r2SCAN+U predicts that triclinic manganese fluoride MnF4 (space group P-1) (remark: the magnetic order is undecided) has a net moment of 0.00 μB per atom. r2SCAN+rVV10 predicts that monoclinic Al2(CN2)3 (space group C2/m) has a net moment of 0.00 μB per atom. DFT (PBE) predicts that tetragonal intermetallic MoNi4 (space group I4/m) has an energy of formation of -0.09 eV per atom. DFT (r2SCAN) gives Cs5VP2Br2 (space group P42/mmc) a density of 3.99 g/cm³, an energy above competing phases of 120 meV/atom, a cohesive energy of 2.78 eV/atom and a states at Fermi level of 0.11 per eV per atom. DFT (r2SCAN) gives tetragonal intermetallic HfCoInAl4 (space group P4/mmm) a volume of 16.7 Å³ per atom. DFT (PBE) gives hexagonal potassium gold arsenide K5AuAs2 (space group P63/mmc) a net moment of 0.00 μB per atom. DFT (r2SCAN) gives tetragonal Th6GeSi2 (space group I4/mcm) a density of 10.20 g/cm³, an energy above competing phases of 11 meV/atom, a cohesive energy of 6.01 eV/atom and a states at Fermi level of 0.58 per eV per atom. DFT (r2SCAN) gives trigonal sodium manganese phosphide NaMn2P2 (space group P-3m1) a calculated band gap of 0.00 eV. DFT (PBEsol) predicts that orthorhombic Ca4LaSbTe4 (space group Immm) has an energy of formation of -1.54 eV per atom. DFT (PBE) predicts that orthorhombic iridium copper boride IrCuB (space group Fddd) has a volume of 12.3 Å³ per atom. Experimentally, IrCuB (Fdd2) has a volume of 11.74 Å³/atom (diffraction). DFT (PBE) predicts that hexagonal rhenium iron boride ReFe3B2 (space group P6/mmm) has a bulk modulus of 303 GPa. DFT (r2SCAN) gives PdF2-type ZnF2 a volume of 10.5 Å³ per atom. Measurements on ZnF2 (P42/mnm) find a volume of 11.56 Å³/atom (293 K, diffraction). hybrid DFT (HSE06) predicts that hexagonal sodium silver hafnium fluoride NaAgHfF6 (space group P-6) has a calculated band gap of 5.54 eV. r2SCAN+U predicts that orthorhombic cobalt ruthenium oxide CoRuO4 (space group Cmmm) has a net moment of 0.00 μB per atom. r2SCAN+U gives orthorhombic manganese iron aluminum oxide MnFeAlO4 (space group Imma) an energy of formation of -2.36 eV per atom. DFT (r2SCAN) predicts that tetragonal sodium silver fluoride NaAgF4 (space group I4/mcm) has a density of 4.35 g/cm³, an energy above competing phases of -87 meV/atom and a cohesive energy of 3.13 eV/atom. In experiments on it, the density is 4.23 g/cm³ (KBrF4 type, powder, X-ray density). r2SCAN+rVV10 gives tetragonal SnO a shear modulus of 30 GPa and a Young's modulus of 74 GPa. DFT (r2SCAN) predicts that NaTl2Bi (space group F-43m) has a volume of 30.4 Å³ per atom. DFT (r2SCAN) predicts that NiTcSb2O6 (space group R3) has a net moment of 0.00 μB per atom. DFT (r2SCAN) gives monoclinic barium nickel cobalt oxide Ba2NiCoO5 (space group C2) an energy of formation of -1.95 eV per atom. DFT (PBE) predicts that hexagonal titanium gallium boride Ti3GaB4 (space group P-6m2) has a calculated band gap of 0.00 eV. hybrid DFT (HSE06) predicts that orthorhombic lithium yttrium zirconium oxide Li3Y3ZrO8 (space group C222) has a net moment of 0.00 μB per atom. DFT (r2SCAN) gives trigonal lanthanum chromium iridium oxide LaCrIrO6 (space group P312) a net moment of 0.00 μB per atom. DFT (PBEsol) predicts that hexagonal intermetallic Zr6FeZn2 (space group P-62m) has an energy of formation of -0.20 eV per atom.